Compound	Space group	Case	lab value	Theory	Result
GeO8Si2Ti	P3	-	-	DFT-r2SCAN	computed direct band gap 4.959 eV
ZnAl4As4Te	R3m	on the lattice of ZnAl4As4Se	-	MS2	computed direct band gap 1.928 eV
CdO3Zn2	P3m1	+0.75% biaxial strain in the (10-10) plane	-	DFT-HSE06	computed direct band gap 1.096 eV
BiCa2NbO6	C2/m	-	-	DFT-HSE06	computed direct band gap 3.128 eV
Br3Cl3K2S	Fmm2	-	-	DFT-HSE06	computed direct band gap 2.794 eV; median optical excitation energy 5.221 eV
BaHfO8Ta2	P-3m1	-	-	optPBE-vdW	computed direct band gap 4.647 eV
H8Si	I-4m2	at 0.5 GPa	-	HSE06+D3	computed direct band gap 8.586 eV; hole conductivity effective mass (directional harmonic mean) 2.805 m0
C6H18N8O6S2	P-1	-1.2% biaxial strain in the (001) plane	-	HSE06+D3	computed direct band gap 4.314 eV; E_strain 0.560 meV/atom; average in-plane normal stress (+ tensile, − compressive) -0.519 GPa
Lu3AlO6	Cmc21	-	-	MS0	computed direct band gap 4.621 eV
Ge2N8SiSn3	R3m	+1% uniaxial strain along [1-100], other dimensions held	-	DFT-HSE06	computed direct band gap 1.933 eV; hole conductivity effective mass (directional harmonic mean) 0.649 m0; E_strain 1.443 meV/atom; uniaxial tensile stress (negative in compression) 4.418 GPa
Mo2SSe2Te	P3m1	+1% biaxial strain in the (0001) plane	-	GW (G₀W₀@HSE06)	computed direct band gap 1.018 eV
CdGa2O4	R3m	-	CdGa2O4 (Fd-3m): band gap = 3.5 eV (powder, diffuse reflectance)	DFT-HSE06	computed direct band gap 2.582 eV; Hill shear modulus 51.35 GPa; aggregate Young's modulus Y (VRH) 140.4 GPa; C11 271.9 GPa; C12 135.2 GPa; C13 117.6 GPa
Hf2N2O	C2/m	-	-	DFT-HSE06	computed direct band gap 3.411 eV
Cd4Hf3O12Sn	P-1	-1.5% uniaxial strain along [001]	-	DFT-HSE06	computed direct band gap 3.778 eV; median optical excitation energy 9.790 eV
tantalum(V) oxide (Ta2O5)	C2/m	at 6 GPa	Ta2O5 (Amm2) at ambient pressure: band gap = 4.0 eV (powder, diffuse reflectance)	TPSSh	computed direct band gap 3.069 eV; median optical excitation energy 8.101 eV
Sr2B2O5	Immm	-	-	r2SCANh	computed direct band gap 4.511 eV